Within SCAN+rVV10, As substituting for Si in ScHf2Si2 (P4/mbm) (1 in 12) is found to have a N(E) within ~0.4 eV of EF of 0.737 states/eV per atom.
the (11-20) rhombohedral KLaS2 surface (R-3m) (film thickness 4.2 Å) was studied in HSE12s, where its calculated direct band gap equals 3.799 eV.
LaRh2 (P63/mmc) was studied in DFT (r2SCAN), where its volume equals 19 Å3/atom. In the lab, LaRh2 (Fd-3m) shows a volume of 18.63 Å³/atom (diffraction).
Within r²SCAN+rVV10, an iron dopant on a ruthenium site in orthorhombic MgRuIn2 (Cmcm) (sublattice concentration 1/6) is found to have a N(E) within ~0.4 eV of EF of 0.449 states/eV per atom, a spin polarization near the Fermi level of 3.53 %, a cell spin magnetic moment of 3.001 μB and a largest atomic spin magnetic moment of 3.002 μB.
A neutral Al-on-V antisite in V2CuAl (P4/mmm) (32-atom cell) was studied in DFT (r2SCAN), where its average outward displacement of the defect's nearest neighbors equals 0.019 angstrom and its maximum host-atom displacement Δr_max equals 0.059 angstrom.
Within hybrid DFT (HSE06), the (100) orthorhombic Ti2RuCoSi2 surface (Pmn21) (film thickness 7.6 Å) is found to have a N(E) within ~0.2 eV of EF of 0.449 states/eV per atom.
The (101) surface of CsCuF3 (P4/mbm) (11.7 Å film) was studied in r²SCAN+D3(BJ), where its magnetic moment per atom equals 0.2 μ_B/atom.
Within HISS, the (101) surface of ZrW4Mo5 (P4/mmm) (12.4 Å film) is found to have a calculated VBM–CBM gap of 0.0 eV.
hexagonal Mg2La (P63/mmc) was studied in rev-vdW-DF2, where its N(E) within ~0.4 eV of EF equals 1.118 states/eV per atom.
the (10-10) trigonal Ba2MgSn6 surface (P-3m1) (film thickness 6.0 Å) was studied in DFT (r2SCAN), where its calculated VBM–CBM gap equals 0.0 eV.
tetragonal Sr4Sb2O (I4mm) was studied in DFT-PBEsol, where its volume equals 30 Å3/atom.
Within PET-OMat-S (machine-learned potential), cubic Nb3CoC4 (Pm-3m) is found to have a polycrystalline shear modulus in the Voigt-Reuss-Hill approximation of 165.4 GPa, a polycrystalline Young's modulus (Hill) of 415.4 GPa, a highest zone-center phonon frequency of the computed cell of 620.1 cm-1, an isotropic Poisson ratio (VRH) of 0.256, a longitudinal sound velocity vl (polycrystalline) of 8.261 km s⁻¹ and a polycrystalline shear wave velocity of 4.733 km s⁻¹.
Within PET-OMat-S (machine-learned potential), HfZrCo2Zn2 (Pm) is found to have a volume of 15 Å3/atom.
Cu substituting for Cd (site 2 of 2) in CdZnO2 (Cm) (25% Cu) was studied in DFT (r2SCAN), where its unit-cell edge length a equals 11.02 angstrom, its unit-cell parameter b equals 3.285 angstrom, its c-axis lattice parameter equals 5.949 angstrom, its ⟨d⟩ from the doped site to its 4 NNs equals 1.996 angstrom and its change in average atomic volume equals -4.817 %.
Within N12, monoclinic AgBO2 (C2/c) is found to have a hole effective mass (harmonic mean over directions) of 1.818 m_e.
rhombohedral Mg3ZnC4N8 (R-3m) was studied in vdW-DF2, where its me* equals 0.58 m_e.
rhombohedral RhPt4 (R-3m) was studied in PET-OMAD-S (machine-learned potential), where its polycrystalline shear modulus in the Voigt-Reuss-Hill approximation equals 70.13 GPa, its polycrystalline Young's modulus (Hill) equals 193.6 GPa, its single-crystal elastic constant C11 equals 385.4 GPa, its single-crystal elastic constant C12 equals 222.1 GPa, its single-crystal elastic constant C13 equals 202.8 GPa and its single-crystal elastic constant C33 equals 392.1 GPa.
rhombohedral CsReF6 (R-3) was studied in DFT (r2SCAN), where its magnetic moment per atom equals 0.2 μ_B/atom.
Within r²SCAN+SOC, Mo substituting for Nb in Zr3NbN4 (R-3m) (1 in 4) is found to have a N(E) within ~0.4 eV of EF of 0.344 states/eV per atom.
Within DFT (r2SCAN), the (100) monoclinic B5P2AsSb2 surface (C2) (film thickness 7.7 Å) is found to have an ionisation energy of 4.9 eV.
Within OFR2, neutral antisite zirconium on the molybdenum sublattice (site 3 of 3) in trigonal Zr2TiMo3N6 (P312) (36-atom supercell, elemental reference states) (remark: doubtful: it includes the strain energy of another functional's geometry) is found to have a formation energy E_f of -1.1 eV.
tetragonal Rh5Pt3 (P4/mmm) was studied in PET-OMAD-S (machine-learned potential), where its heat of formation equals 0.0 eV per atom.
A gallium dopant on a cobalt site in cubic CoAlSi (F-43m) (sublattice concentration 1/8) was studied in MACE-MPA-0 (machine-learned potential), where its ΔE_sub equals 0.9 eV.
the (110) cubic CuGaGe surface (F-43m) (film thickness 4.1 Å) was studied in HISS+SOC, where its WF equals 4.6 eV.
Within r²SCAN+D4, monoclinic Al2InGaTe2Se2 (Pm) (remark: doubtful: it includes the strain energy of another functional's geometry) is found to have a mixing energy relative to In3GaTe2Se2 and Al3GaTe2Se2 in the R3m structure of -11.03 meV per atom.
Within HSEsol, the (001) cubic SnF3 surface (Fm-3m) (film thickness 4.3 Å) is found to have an ionisation energy of 9.1 eV.
the (001) cubic CaIrP surface (P213) (film thickness 9.2 Å) was studied in HSE12s (remark: doubtful: it includes the strain energy of another functional's geometry), where its γ_surf equals 1.5 J/m^2.
Within DFT-PBEsol, Cd2Zn3S3Se2 (R3m) is found to have a heat of formation of -0.7 eV per atom.
Within DFT-PBEsol, neutral antisite sulfur on the nickel sublattice (site 2 of 2) in orthorhombic Rb2Ni3S4 (Fmmm) (36 atoms/cell) is found to have a calculated max. energy gap near EF of 0.673 eV and a calculated electronic gap between occupied and empty levels of 0.673 eV.
A neutral missing magnesium atom (site 2 of 3) in monoclinic Mg5MnS6 (C2/m) (36-atom supercell, elemental reference states) was studied in DFT (LDA) (remark: doubtful: it includes the strain energy of another functional's geometry), where its formation energy E_f equals 3.4 eV.
the (100) monoclinic Fe5Ga surface (C2/m) (film thickness 10.4 Å) was studied in DFT (LDA), where its magnetic moment per atom equals 1.9 μ_B/atom.
A cadmium dopant on a gallium site (4-fold site) in tetragonal Sr2ZnGa3Al4 (P-4m2) (sublattice concentration 1/12) was studied in hybrid DFT (HSE06), where its N(E) within ~0.4 eV of EF equals 0.210 states/eV per atom.